Computed values

Compound & Symmetry & Case & Theory & Result & measured \\
\hline
AgCu$_2$Ir$_3$ & P3m1 & - & r2SCAN-L & density of electronic states g(E) within roughly 0.2 eV on either side of the Fermi level 0.839 states/eV per atom & - \\
AsIn$_3$P$_2$ & I4/mmm & - & r²SCAN & average volume per atom 22 Å^3/atom & - \\
In$_2$Se$_4$Zn & R3m & +3% (0001) biaxial strain & revPBE0 & calculated energy band gap 1.3 eV & unstrained In2Se4Zn (I-4): band gap 1.82 eV \\
FeSe$_2$ & C2/m & - & r²SCAN & average volume per atom 17 Å^3/atom & FeSe2 (Pnnm): volume 16.58 Å³/atom (diffraction) \\
Cl$_6$CoTi & R-3 & - & SCAN & largest local magnetic moment (spin contribution) 2.561 Bohr magnetons & - \\
CuZr & Cm & -3% uniaxial strain along [001] & PBEsol & average volume per atom 17 Å^3/atom & - \\
HfSe$_8$TaZr$_2$ & P2/m & +0.8% uniaxial deformation along [100] & r2SCAN+D3(BJ) & distance from Se to its farthest first-shell neighbor 2.708 Å; mean transverse normal strain -0.154 % & - \\
S$_3$Se$_3$SnTi$_2$ & P3m1 & -1% uniaxial deformation along [1-100] & BEEF-vdW & density of electronic states g(E) within roughly 0.2 eV on either side of the Fermi level 0.195 states/eV per atom; strain energy 0.863 meV atom⁻¹; uniaxial stress σ (positive in tension) -0.999 GPa & - \\
AlPt$_2$Ti & P4/mmm & - & WC & density of electronic states g(E) within roughly 0.2 eV on either side of the Fermi level 0.714 states/eV per atom; mean Fermi speed 3.539 10⁵ m/s & - \\
Y2Co5P2 & P4/mmm & -1.5% biaxial strain in the (001) plane & MGGAC & total magnetic moment per atom 0.1 μB/atom & - \\
BaCd$_2$P$_2$ & P-3m1 & +3% (11-20) biaxial strain & PBEsol & strain energy 15.47 meV atom⁻¹; mean biaxial stress (tension positive) 3.283 GPa & - \\
AsBeRb & P6$_3$/mmc & - & r²SCAN & average volume per atom 24 Å^3/atom & - \\